DFT results

At the Vashishta (force field) level, silicon dioxide (SiO2) (C2221) (-1.5% biaxial strain in the (100) plane) shows a strain energy per atom of 1.453 meV atom⁻¹ and an average in-plane normal stress (+ tensile, − compressive) of -1.115 GPa. At the HSEsol level, InSbSe3 (R3m) shows a calculated energy band gap of 0.77 eV. Experimentally, InSbSe3 (α, orthorhombic) has a band gap of 1.1 eV. At the MACE-MPA-0 (machine-learned potential) level, TaAgCs2S4 (Fddd) shows a V/N of 34.5 Å3/atom. As measured, it has a volume of 32.40 Å³/atom (diffraction). At the DFT-r2SCAN level, CrSi2 (P6422) (-2.4% uniaxial strain along [0001]) shows a lowest q = 0 optical phonon frequency ν_opt (minus sign if imaginary) of 209.7 cm-1. According to PBE0@PBE, Li2NbSbO6 (R3) (on the lattice of Li2NbBiO6) has a calculated energy band gap of 5.17 eV. According to DFT-PBE, Hf2Nb3N5 (P-6m2) (remark: doubtful: it includes the strain energy of another functional's geometry) has a heat of formation of -1.41 eV/atom. According to GW (G₀W₀@PBE), ordered Sn0.125Ge0.125Si0.75 (R3m) (at 3 GPa) has a calculated direct gap E_g,dir of 0.539 eV. According to EAM (force field), NiAu2Fe (P4/mmm) has a polycrystalline shear modulus in the Voigt-Reuss-Hill approximation of 39.34 GPa, a modulus of elasticity (Hill average) of 108.3 GPa, an elastic stiffness c11 of 224.5 GPa, an elastic stiffness c12 of 108.6 GPa, an elastic stiffness c13 of 135.5 GPa and an elastic stiffness c33 of 143.8 GPa. At the PET-OMAD-S (machine-learned potential) level, rubidium tetrachloroplatinate (Rb2PtCl4) (P4/mmm) shows a V/N of 31.6 Å3/atom. At the PET-MAD-S 1.6 (machine-learned potential) level, AlHf6SiC4 (P-6m2) shows a bulk modulus of 158 GPa. At the DFT-r2SCAN level, Bi4AsO4I (C2/m) (+1.5% uniaxial strain along [001]) shows a strain energy per atom of 1.107 meV atom⁻¹ and a uniaxial tensile stress (negative in compression) of 1.131 GPa. According to DFT-PBE, TiHfLaLiO6 (F-43m) (at 10 GPa) has a calculated energy band gap of 2.53 eV. At the DFT-PBE level, MoHfP2 (Imm2) (-3.6% uniaxial strain along [100], other dimensions held) shows a D(E_F) of 0.168 states/eV per atom, a Fermi-surface average of v_F of 3.327 10⁵ m/s, a strain energy per atom of 21.07 meV atom⁻¹ and a uniaxial tensile stress (negative in compression) of -11.80 GPa. At the rev-vdW-DF2 level, YNbO4 (P21) (-3% biaxial strain in the (001) plane, other dimensions held) shows a m_e* of 1.25 m_0. According to DFT-PBE, Co3Pd (P-6m2) has a ρ of 9.666 g/cc, a mean nearest-neighbour distance of 2.493 Å, a unit-cell parameter a of 2.606 Å, a lattice constant c of 8.273 Å and an average Pd-site bond length (12 nearest neighbors) of 2.634 Å. At the DFT (LDA) level, VMoN2 (P4/mmm) shows an average DOS within approximately ±0.2 eV of the Fermi level of 0.804 states/eV per atom and a Fermi-surface average of v_F of 3.982 10⁵ m/s.